Computed values

TiSnO4 (titanium tin oxide) (space group Cmmm, No. 65) by r²SCAN (remark: without LO-TO splitting) => maximum zone-center phonon frequency (no LO-TO splitting) 783 1/cm
Sc2B4O9 (space group C2, No. 5) by r²SCAN (remark: without LO-TO splitting) => maximum zone-center phonon frequency (no LO-TO splitting) 1425 1/cm
Cs2Rb3KTa2O8 (space group R3, No. 146) by r²SCAN (remark: without LO-TO splitting) => maximum zone-center phonon frequency (no LO-TO splitting) 841 1/cm
HBO2 (space group Pna21, No. 33) by r²SCAN (remark: without LO-TO splitting) => maximum zone-center phonon frequency (no LO-TO splitting) 3550 1/cm
kyanite (Al2SiO5) by r²SCAN (remark: without LO-TO splitting) => maximum zone-center phonon frequency (no LO-TO splitting) 1021 1/cm
TiSnF6 (titanium tin fluoride) (space group P1, No. 1) by r²SCAN (remark: without LO-TO splitting) => maximum zone-center phonon frequency (no LO-TO splitting) 693 1/cm
LaSiN2F (space group C2221, No. 20) by r²SCANh (remark: without LO-TO splitting) => maximum zone-center phonon frequency (no LO-TO splitting) 908 1/cm
Ba3Sc2IrO9 (space group P-3m1) by HSE (remark: without LO-TO splitting) => maximum zone-center phonon frequency (no LO-TO splitting) 785 1/cm
MoSe2 (molybdenum selenide) (space group R3m, No. 160) by HSE06+D3 (remark: without LO-TO splitting) => maximum zone-center phonon frequency (no LO-TO splitting) 375 1/cm [measured: MoSe2 (2H, P63/mmc): highest zone-centre phonon = 353 cm⁻¹ (few layers, film, 2 layers, 300 K, confocal Raman)]
AgSi2P3 (space group Cmc21, No. 36) by HSEsol (remark: without LO-TO splitting) => maximum zone-center phonon frequency (no LO-TO splitting) 540 1/cm
Zn(OH)2·H2O (space group P1, No. 1) by r²SCAN (remark: without LO-TO splitting) => maximum zone-center phonon frequency (no LO-TO splitting) 3688 1/cm
Al7Si2P7 (space group R3m) by r²SCAN (remark: without LO-TO splitting) => maximum zone-center phonon frequency (no LO-TO splitting) 482 1/cm
NdTiSbO6 (space group P312, No. 149) by r²SCANh (remark: without LO-TO splitting) => maximum zone-center phonon frequency (no LO-TO splitting) 703 1/cm
Na2Mg2Al(PO4)3 (space group C2, No. 5) by r²SCAN (remark: without LO-TO splitting) => maximum zone-center phonon frequency (no LO-TO splitting) 1173 1/cm
BaGa2O4 (barium gallium oxide) (space group Pna21, No. 33) by r²SCANh (remark: without LO-TO splitting) => maximum zone-center phonon frequency (no LO-TO splitting) 832 1/cm
CaGe3Se4 (space group R3) by B3LYP (remark: without LO-TO splitting) => maximum zone-center phonon frequency (no LO-TO splitting) 194 1/cm
MgSiN2 (space group Pmc21, No. 26) by r²SCAN (remark: without LO-TO splitting) => maximum zone-center phonon frequency (no LO-TO splitting) 953 1/cm [measured: MgSiN2 (wurtzite-derived orthorhombic, Pna21): highest zone-centre phonon = 1026 cm⁻¹ (powder, Raman)]
BaAuTiTaO6 (space group F-43m) by HSE (remark: without LO-TO splitting) => maximum zone-center phonon frequency (no LO-TO splitting) 864 1/cm
Ge2Po3O10 (space group P-1, No. 2) by HSE (remark: without LO-TO splitting) => maximum zone-center phonon frequency (no LO-TO splitting) 812 1/cm
Bi2Sn2O7 (space group P212121) by r²SCANh (remark: without LO-TO splitting) => maximum zone-center phonon frequency (no LO-TO splitting) 747 1/cm
HgZn3Si4As8 (space group P-4, No. 81) by r²SCANh (remark: without LO-TO splitting) => maximum zone-center phonon frequency (no LO-TO splitting) 422 1/cm
HfGeO4 (space group Cmcm, No. 63) by r²SCANh (remark: without LO-TO splitting) => maximum zone-center phonon frequency (no LO-TO splitting) 895 1/cm
AcSbSe3 (space group P21/c, No. 14) by r²SCANh (remark: without LO-TO splitting) => maximum zone-center phonon frequency (no LO-TO splitting) 235 1/cm
Ca4FeAl5Si6O24(OH)2 (space group Pm, No. 6) by r²SCAN+U (remark: without LO-TO splitting) => maximum zone-center phonon frequency (no LO-TO splitting) 3511 1/cm
CdIn3AsSe4 (space group R3m, No. 160) by r²SCAN+rVV10 (remark: without LO-TO splitting) => maximum zone-center phonon frequency (no LO-TO splitting) 233 1/cm
ScC6As (space group P63mc, No. 186) by r²SCAN (remark: without LO-TO splitting) => maximum zone-center phonon frequency (no LO-TO splitting) 2055 1/cm
BaC2O5 (space group Pna21, No. 33) by HSE (remark: without LO-TO splitting) => maximum zone-center phonon frequency (no LO-TO splitting) 1851 1/cm
LiWSbO6 (space group R3, No. 146) by r²SCAN (remark: without LO-TO splitting) => maximum zone-center phonon frequency (no LO-TO splitting) 938 1/cm
CaMg5Ta2O2N6 (space group Pm, No. 6) by r²SCAN (remark: without LO-TO splitting) => maximum zone-center phonon frequency (no LO-TO splitting) 792 1/cm
RuSi (ruthenium silicide) (space group F-43m, No. 216) by HSE06+D3 (remark: without LO-TO splitting) => maximum zone-center phonon frequency (no LO-TO splitting) 436 1/cm
Li2Ti3Pd2AuIn3 (space group P3m1, No. 156) by HSEsol (remark: without LO-TO splitting) => maximum zone-center phonon frequency (no LO-TO splitting) 410 1/cm
NaNb3O5F6 (space group P6322, No. 182) by r²SCANh (remark: without LO-TO splitting) => maximum zone-center phonon frequency (no LO-TO splitting) 866 1/cm